Calculated properties

In4Al2P5As (space group P3m1), on the lattice of In4Ga2P5As; HSE06; theoretical band gap: 1.55 eV
Mo7Ru (space group Im-3m, cubic); HSE06; theoretical band gap: 0.00 eV
PtRhNiAl3 (space group P4mm, tetragonal), uniaxially strained by +2.4% along [110]; r2SCAN; theoretical band gap: 0.00 eV
rubidium hexachlorotellurate (Rb2TeCl6) (space group Fm-3m, cubic), lattice parameters set to Rb2TeBr6 values; r2SCAN; theoretical band gap: 3.04 eV; vs expt.: unstrained Rb2TeCl6 (Fm-3m): optical gap = 2.38 eV (300 K, diffuse reflectance)
Ta3B4 (space group Immm, orthorhombic), uniaxially strained by +1.5% along [001]; OFR2; theoretical band gap: 0.00 eV
Y4TiP5 (space group I4/m, tetragonal); PBEsol; theoretical band gap: 0.00 eV
molybdenum sesquisulfide (Mo2S3) (space group P2_1/m, monoclinic); PBEsol; theoretical band gap: 0.00 eV
Ce2GeCl2 (space group P-3m1, trigonal), pressure: 4 GPa; PBEsol+SOC; theoretical band gap: 0.00 eV
Pb3Hg2S2Te3 (space group Cm, monoclinic); PBEsol; theoretical band gap: 0.00 eV
VAu4 (space group C2/m, monoclinic), -2.4% (001) biaxial strain; PBEsol; theoretical band gap: 0.00 eV
B2 CoGa (space group Pm-3m), +3.6% uniaxial strain along [001]; BLYP; theoretical band gap: 0.00 eV
MgCdZnSe3 (space group P6_3mc, hexagonal); HSE12; theoretical band gap: 2.43 eV